Simulation summary

As measured, PbFCl (P4/nmm) has a volume of 20.40 Å³/atom (diffraction). With DFT (PBEsol), we obtain for matlockite PbFCl a cell volume per atom of 20 A^3/atom.